Simulation summary

compound	symmetry	case	functional	result	experimental value
Zr3Ni4As4	I-42m, tetragonal	-	r2SCAN meta-GGA	theoretical density 7.01 g/cm3; atomisation energy per atom 5.11 eV per atom	-
BeHCl	P21/c, monoclinic	-	r2SCAN+rVV10	theoretical density 1.76 g/cm3; E_compound − E_competing phases 7 meV atom⁻¹; atomisation energy per atom 3.41 eV per atom	-
HfGaAl	I41/amd, tetragonal	-	r2SCAN meta-GGA	magnetic moment 0.0 μB per atom	-
NaY3Zr2C4	R-3m, rhombohedral	-	r2SCAN meta-GGA	bulk modulus B0 61 GPa	-
Fe2IrSi	P4/nmm, tetragonal	transition: Curie	PBE linear response, Monte Carlo	Curie temperature from linear response 1121 K	-
Cr3MoO8	P2	transition: Curie	r2SCAN+U fit to orders, mean field	mean-field TC from exchange constants fitted to the energies of magnetic configurations 464 K	-
NaCuS	P4/nmm, tetragonal	-	HSE06 hybrid DFT	V/N 17 Å³/atom	-
Th3Ni3Bi4	I-43d, cubic	-	HSE06 hybrid DFT	theoretical bandgap 1.0 eV	-
Nb2SiTe4	Pbam	-	DFT (PBE)	magnetic moment 0.0 μB per atom	-
Li2SnTeO6	Pnn2	-	DFT (PBE)	V/N 11 Å³/atom	volume 10.89 Å³/atom (diffraction)
C3PN3	R3m	-	r2SCAN+D4	magnetic moment 0.0 μB per atom	-
cadmium selenochromite spinel	-	-	DFT (PBE)	largest atomic magnetic moment 2.86 Bohr magnetons; saturation magnetization 0.44 T; E(lowest non-FM order) − E(FM) 19 meV per magnetic atom	saturation magnetisation 0.45 T (extrapolated to 0 K)
K2NbO3(OH)	Cm	-	r2SCAN meta-GGA	theoretical bandgap 2.2 eV	-
Fe2TaTe4	P-42m	-	r2SCAN meta-GGA	V/N 32 Å³/atom	-
AgAuTe	Pc, monoclinic	-	r2SCAN+rVV10	bulk modulus B0 35 GPa	-
MnRhPt2	P4/mmm, tetragonal	-	r2SCAN+rVV10	largest atomic magnetic moment 3.97 Bohr magnetons; saturation magnetization 0.00 T; absolute value of the spin polarization at EF 0.0 %; E(lowest non-FM order) − E(FM) -60 meV per magnetic atom	-
BaAl2Si2	Pnma, orthorhombic	-	r2SCAN meta-GGA	V/N 23 Å³/atom	volume 23.12 Å³/atom (10 K, diffraction)
Li5CuS3	P3m1, trigonal	-	HSE06 hybrid DFT	V/N 15 Å³/atom	-
CaCo5	P6/mmm	-	DFT (PBE)	largest atomic magnetic moment 1.74 Bohr magnetons; saturation magnetization 1.10 T; absolute value of the spin polarization at EF 82 %; E(lowest non-FM order) − E(FM) 87 meV per magnetic atom	-
CsPaF6	R-3	-	DFT (PBEsol)	V/N 20 Å³/atom	-
Mg4MnS5	I4/mmm, tetragonal	-	r2SCAN meta-GGA	bulk modulus B0 81 GPa	-
SrLu2Al2O7	I4/mmm, tetragonal	-	r2SCAN meta-GGA	modulus of elasticity in shear 118.6 GPa; modulus of elasticity in tension 296 GPa	-
MnHg8O	C2/m, monoclinic	-	r2SCAN meta-GGA	largest atomic magnetic moment 3.76 Bohr magnetons; saturation magnetization 0.00 T; absolute value of the spin polarization at EF 0.0 %; E(lowest non-FM order) − E(FM) -99 meV per magnetic atom	-
CeRh2In	I4/mmm, tetragonal	-	DFT (PBE)	V/N 19 Å³/atom	-